Calculated properties

Task: estimate the r2SCAN meta-GGA result for Sr2Zn3Ga4Pb (P-4m2).
Answer: volume per atom 21.9 Å³/atom

Task: estimate the r2SCAN meta-GGA result for Hf2Nb2B3 (C2/m) ((001) in-plane biaxial strain of -1%).
Answer: volume per atom 14.5 Å³/atom

Task: estimate the r2SCAN meta-GGA result for PdAu3In6 (P3m1).
Answer: volume per atom 22.8 Å³/atom

In experiments on ZrNBr (Pmmn), the volume is 21.37 Å³/atom (diffraction).
Q: What does rev-vdW-DF2 give for ZrNBr (R-3m)?
A: The volume per atom is 18.8 Å³/atom.

Q: What does DFT (PBEsol) give for Hf3VFe8 (R3m) (remark: doubtful)?
A: The volume per atom is 13.1 Å³/atom.

Task: estimate the r2SCAN meta-GGA result for PbTi2SnO6 (Fm-3m) (pressure: 4 GPa).
Answer: volume per atom 11.9 Å³/atom

Task: estimate the MACE-MPA-0 (machine-learned potential) result for Ce2AgAuSi2 (P3m1).
Answer: volume per atom 22.2 Å³/atom

Task: estimate the BEEF-vdW result for Ta3CrW2C3 (P3m1).
Answer: volume per atom 12.8 Å³/atom

In experiments on unstrained Te (P3221), the volume is 33.77 Å³/atom (diffraction).
Task: estimate the TPSSh result for tellurium (P3121) (+2.4% uniaxial deformation along [0001]).
Answer: volume per atom 34.9 Å³/atom

Task: estimate the PET-OMAD-S+D3(BJ) (machine-learned potential) result for ordered BCl1.5I1.5 (P-6) (pressure: 0.5 GPa).
Answer: volume per atom 29.2 Å³/atom

Task: estimate the DFT-LDA result for Ti5Mo4Ir (P4/mmm).
Answer: volume per atom 14.8 Å³/atom

In the lab, CuSbS2 (Pnma) shows a volume of 20.69 Å³/atom (diffraction).
Q: What does MACE-MPA-0 (machine-learned potential) give for copper antimony disulphide (R3m)?
A: The volume per atom is 24.2 Å³/atom.

Q: What does MACE-MPA-0 (machine-learned potential) give for ZrPd2Co (P4/mmm)?
A: The volume per atom is 15.5 Å³/atom.

Task: estimate the DFT (PBEsol) result for ordered Cd0.375Zn0.625Te (R3m) (pressure: 6 GPa).
Answer: volume per atom 27.3 Å³/atom

Q: What does DFT (PBEsol) give for Pb4SSeTe2 (Imma) (Imma atomic arrangement with 62% mixed pairs)?
A: The volume per atom is 30.4 Å³/atom.

Q: What does DFT (PBEsol) give for YGa3N4 (Pmm2)?
A: The volume per atom is 12.8 Å³/atom.